DFT results

BaSrMgWO6 (F-43m) | HSE06@PBE | theoretical widest band gap in the vicinity of the Fermi level 4.604 eV | theoretical highest occupied to lowest unoccupied eigenvalue gap 4.604 eV
Mo4S3Te5 (Cm) | optB88-vdW | theoretical widest band gap in the vicinity of the Fermi level 0.536 eV | theoretical highest occupied to lowest unoccupied eigenvalue gap 0.536 eV
wurtzite AlN (P63mc), Zn substituting for Al, 25% Zn | MS2 | theoretical widest band gap in the vicinity of the Fermi level 3.051 eV | theoretical highest occupied to lowest unoccupied eigenvalue gap 0.000 eV; vs expt.: undoped AlN (P63mc): band gap = 6.3 eV (direct)
chalcopyrite AGS | SCAN | theoretical widest band gap in the vicinity of the Fermi level 1.454 eV | theoretical highest occupied to lowest unoccupied eigenvalue gap 1.454 eV; vs expt.: band gap = 2.7 eV (300 K, thermal gap)
In4P3As (Amm2) | PBE0@PBE | theoretical widest band gap in the vicinity of the Fermi level 1.683 eV | theoretical highest occupied to lowest unoccupied eigenvalue gap 1.683 eV
TiSi3C4 (Pmm2), neutral missing Si atom (v_Si) (site 2 of 2), calculated in a cell of 32 atoms | PBE0 | theoretical widest band gap in the vicinity of the Fermi level 1.883 eV | theoretical highest occupied to lowest unoccupied eigenvalue gap 1.883 eV | total spin magnetic moment of the cell 2 μB | highest spin moment of any atom 0.384 μB
ordered In0.75Ga0.25Se0.5S0.5 (P3m1) | PBE+D3(BJ) | theoretical widest band gap in the vicinity of the Fermi level 0.667 eV | theoretical highest occupied to lowest unoccupied eigenvalue gap 0.667 eV
ordered Cd0.4Zn0.6S (Cm) | HSE06@PBE | theoretical widest band gap in the vicinity of the Fermi level 2.486 eV | theoretical highest occupied to lowest unoccupied eigenvalue gap 2.486 eV
ordered In0.25Ga0.75N (P63mc) | DFT (r2SCAN) | theoretical widest band gap in the vicinity of the Fermi level 1.532 eV | theoretical highest occupied to lowest unoccupied eigenvalue gap 1.532 eV; vs expt.: In0.25Ga0.75N (alloy, wurtzite, P63mc): band gap = 2.71 eV (film, spectroscopic ellipsometry)
Si2CGe (I-42d), Sb substitutional on Ge (Sb_Ge), 1 out of 8 | LAK | theoretical widest band gap in the vicinity of the Fermi level 0.692 eV | theoretical highest occupied to lowest unoccupied eigenvalue gap 0.000 eV
ordered Cd0.5Hg0.5Te (R3m), Li substitutional on Hg (Li_Hg), 1 out of 7 | LAK | theoretical widest band gap in the vicinity of the Fermi level 0.619 eV | theoretical highest occupied to lowest unoccupied eigenvalue gap 0.000 eV
ordered Ge0.5Si0.5O2 (Cmmm) | HSE06@PBE | theoretical widest band gap in the vicinity of the Fermi level 4.640 eV | theoretical highest occupied to lowest unoccupied eigenvalue gap 4.640 eV
MgScGaO4 (R3m), Pb substitutional on Ga (Pb_Ga), 1 out of 4 | DFT-PBE (remark: doubtful: the moment doesn't fit the electron count, so bands are partly filled on this k-mesh) | theoretical widest band gap in the vicinity of the Fermi level 1.412 eV | theoretical highest occupied to lowest unoccupied eigenvalue gap 0.000 eV
CdI2-type hafnium disulphide | PBE+D3(BJ) | theoretical widest band gap in the vicinity of the Fermi level 0.851 eV | theoretical highest occupied to lowest unoccupied eigenvalue gap 0.851 eV; vs expt.: band gap = 2.01 eV (CdI2-type layered hexagonal, single crystal, 300 K, optical absorption)
antimony(III) sulfide (C2/m), Pb substitutional on Sb (Pb_Sb) (3-fold site), 1 out of 12 | hybrid DFT (HSE06) | theoretical widest band gap in the vicinity of the Fermi level 1.119 eV | highest spin moment of any atom 0.097 μB; vs expt.: undoped Sb2S3 (orthorhombic): band gap = 1.7 eV (0 K, approximate)
YBi2O4Br (P4/mmm) | DFT-PBE | theoretical widest band gap in the vicinity of the Fermi level 1.288 eV | theoretical highest occupied to lowest unoccupied eigenvalue gap 1.288 eV
InSbSe3, 2D slab | r2SCAN+D3(BJ) | theoretical widest band gap in the vicinity of the Fermi level 0.996 eV | theoretical highest occupied to lowest unoccupied eigenvalue gap 0.996 eV
BiGaO3 (R3c) | WC | theoretical widest band gap in the vicinity of the Fermi level 2.784 eV | theoretical highest occupied to lowest unoccupied eigenvalue gap 2.784 eV
ordered Hf0.5Zr0.5O2 (P-4m2), Bi substitutional on Zr (Bi_Zr), 1 out of 4 | revPBE | theoretical widest band gap in the vicinity of the Fermi level 3.294 eV | theoretical highest occupied to lowest unoccupied eigenvalue gap 0.204 eV
ordered Hf0.5Zr0.5SSe (P3m1), As substitutional on S (As_S) (next to 3 Hf), (0001)-oriented, in-plane biaxial strain of +1%, 1 of 8 sites doped | HSE03 (remark: doubtful) | theoretical widest band gap in the vicinity of the Fermi level 0.385 eV | total spin magnetic moment of the cell 0.500 μB | highest spin moment of any atom 0.104 μB
ordered GaTe0.25Se0.5S0.25 (P3m1) | r2SCAN+D3(BJ) | theoretical widest band gap in the vicinity of the Fermi level 1.014 eV | theoretical highest occupied to lowest unoccupied eigenvalue gap 1.014 eV
ScBiO2Te (Fmm2), (110) biaxial strain ε_∥ = -2%, ordered-cell indexing | hybrid DFT (HSE06) | theoretical widest band gap in the vicinity of the Fermi level 1.367 eV | theoretical highest occupied to lowest unoccupied eigenvalue gap 1.367 eV
Cs2Mn3S4 (Ibam) | DFT (r2SCAN) (remark: not the ground state) | theoretical widest band gap in the vicinity of the Fermi level 1.112 eV | theoretical highest occupied to lowest unoccupied eigenvalue gap 1.112 eV
Si2GeN4 (P21/m) | HSE06@PBE | theoretical widest band gap in the vicinity of the Fermi level 5.002 eV | theoretical highest occupied to lowest unoccupied eigenvalue gap 5.002 eV
ZrSnGeSiO8 (Pm), N substitutional on O (N_O) (next to 2 Ge and 1 Sn), N doping level: 12.5% | HSE06@PBE | theoretical widest band gap in the vicinity of the Fermi level 2.742 eV | theoretical highest occupied to lowest unoccupied eigenvalue gap 2.742 eV | total spin magnetic moment of the cell 1 μB | highest spin moment of any atom 0.309 μB
cristobalite-type boron orthophosphate | HSE06@PBE | theoretical widest band gap in the vicinity of the Fermi level 9.571 eV | theoretical highest occupied to lowest unoccupied eigenvalue gap 9.571 eV
ordered Sn0.5Ge0.5O (P4/nmm) | r2SCAN+rVV10 | theoretical widest band gap in the vicinity of the Fermi level 0.864 eV | theoretical highest occupied to lowest unoccupied eigenvalue gap 0.864 eV
vacancy-ordered double perovskite rubidium hexabromostannate(IV) | hybrid DFT (HSE06) (remark: doubtful) | theoretical widest band gap in the vicinity of the Fermi level 2.376 eV
ScAl3O6 (Cm), neutral missing O atom (v_O) (next to 2 Al and 1 Sc), calculated in a cell of 30 atoms | DFT-PBEsol | theoretical widest band gap in the vicinity of the Fermi level 1.800 eV | theoretical highest occupied to lowest unoccupied eigenvalue gap 1.660 eV
TiSn2S6 (P-3m1), neutral S-on-Sn antisite, 36-atom cell | DFT (LDA) (remark: doubtful: the cells may differ in a second way, such as a distortion that only some of them made, so their differences needn't come from the stated change) | theoretical widest band gap in the vicinity of the Fermi level 0.467 eV | theoretical highest occupied to lowest unoccupied eigenvalue gap 0.467 eV
HfTeF2 (P4/mmm), Zr substitutional on Hf (Zr_Hf), 1 out of 8 | hybrid DFT (HSE06) | theoretical widest band gap in the vicinity of the Fermi level 0.545 eV | theoretical highest occupied to lowest unoccupied eigenvalue gap 0.545 eV
ordered Sc0.5Al0.5N (R-3m), Si substitutional on Al (Si_Al), 1 out of 7 | DFT (LDA) | theoretical widest band gap in the vicinity of the Fermi level 0.647 eV | theoretical highest occupied to lowest unoccupied eigenvalue gap 0.000 eV